First-principles data

compound; symmetry; case; observed; functional; remark; result
Zr3S2Se3Te; -; sheet; -; r2SCAN; -; "theoretical widest gap in the density of states around EF 0.401 eV; theoretical energy gap between occupied and unoccupied states 0.401 eV"
monoclinic ordered Sc0.125In0.75Ga0.125N; C2/m, monoclinic; -; -; HISS; -; "theoretical widest gap in the density of states around EF 2.070 eV; theoretical energy gap between occupied and unoccupied states 2.070 eV"
Sb5 Sc1 Se6 Te3; -; 2D sheet; -; HSE06; -; "theoretical widest gap in the density of states around EF 1.335 eV; theoretical energy gap between occupied and unoccupied states 1.335 eV"
orthorhombic ordered Mg0.25Zn0.75O; Cmcm, orthorhombic; -; Mg0.25Zn0.75O (alloy, P63mc): band gap = 3.83 eV (film, optical absorption); vdW-DF-cx; -; "theoretical widest gap in the density of states around EF 1.461 eV; theoretical energy gap between occupied and unoccupied states 1.461 eV"
rhombohedral Ba2 La1 O6 Ru1; R-3, rhombohedral; aluminum dopant on a ruthenium site, 1 in 4; -; HSE12; not the ground state; "theoretical widest gap in the density of states around EF 1.091 eV; total spin magnetic moment of the cell 7 μB; highest spin moment of any atom 1.509 μB"
InAl7N8; Cm; -; -; r2SCAN; -; "theoretical widest gap in the density of states around EF 3.775 eV; theoretical energy gap between occupied and unoccupied states 3.775 eV"
orthorhombic ordered ZnS0.5Se0.25Te0.25; Pmm2, orthorhombic; neutral selenium-on-tellurium antisite, 32-atom cell; -; HSE06; -; "theoretical widest gap in the density of states around EF 2.150 eV; theoretical energy gap between occupied and unoccupied states 2.150 eV"
tetragonal zinc aluminum telluride (ZnAl2Te4); P-42m, tetragonal; cadmium dopant on a zinc site, 1 in 4; -; HSE06; -; "theoretical widest gap in the density of states around EF 2.288 eV; theoretical energy gap between occupied and unoccupied states 2.288 eV"
As1 Cl1 Te1; -; neutral tellurium vacancy defect in a sheet, 36-atom cell; -; HISS; -; "theoretical widest gap in the density of states around EF 1.988 eV; theoretical energy gap between occupied and unoccupied states 1.988 eV"
tetragonal Ca1 H4 K1 Rb1; I4mm, tetragonal; -; -; HSE06; -; "theoretical widest gap in the density of states around EF 4.512 eV; theoretical energy gap between occupied and unoccupied states 4.512 eV"
Nb2Tl5S4Cl9; Immm; Hg substituting for Tl (6-fold site), 1 in 10; -; TM; -; "theoretical widest gap in the density of states around EF 1.517 eV; theoretical energy gap between occupied and unoccupied states 0.000 eV"
rhombohedral IGZO (InGaZnO4); R3m, rhombohedral; arsenic dopant on an indium site, 1 in 4; undoped InGaZnO4 (R-3m): band gap = 3.5 eV (single crystal); HISS; -; "theoretical widest gap in the density of states around EF 3.105 eV; theoretical energy gap between occupied and unoccupied states 3.105 eV"